Computed values

crystal  symmetry  system  method  remark  volume [Å³ per atom]  expt.
aluminum antimonide AlSb  -  -  MACE-MPA-0 (machine-learned potential)  -  29.9  volume 28.86 Å³/atom (diffraction)
MgCd2ZnTe4  Pm  -  GGA-PBEsol  -  32.4  -
InGa4N5  R3m  -  PET-OMat-S (machine-learned potential)  -  12.6  -
SnSi2O6  #21  ε_[010] = +1%, uniaxial  rigid-ion Morse (force field)  -  16.9  -
titanium hydride TiH  #131  at 10 gigapascals  MACE-MPA-0 (machine-learned potential)  -  9.3  -
Mg3CO  #67  -  GGA-PBE  -  14.2  -
tungsten molybdenum rhenium sulfide WMo2ReS8  #156  +2.4% (0001) biaxial strain  PBE+D3(BJ)  -  17.8  -
Ba2MgF6  P-3m1  -  GGA-PBE  -  17.3  -
Ti5C2N3  #166  -2% (0001) biaxial strain  GGA-PBEsol  -  9.3  -
Hf3CN2  #12  -  SevenNet-0 (machine-learned potential)  -  12.0  -
tungsten titanium vanadium oxide W2TiVO8  #47  +1.5% (001) biaxial strain  GGA-PBE  doubtful  11.1  -
PtTa4C4Sn  #156  -  GGA-PBEsol  -  15.6  -
ZrTi3Si3Ge  #6  -  GGA-PBEsol  -  15.5  -
ZrGe  Fm-3m  -  GGA-PBE  -  20.6  -
ordered AlP0.375As0.625  #6  ε_[001] = -2.4%, uniaxial  GFN1-xTB (tight binding)  -  21.3  -
Ag2Cu3AuSn2 intermetallic  #6  -1% (001) biaxial strain  GGA-PBE  -  16.9  -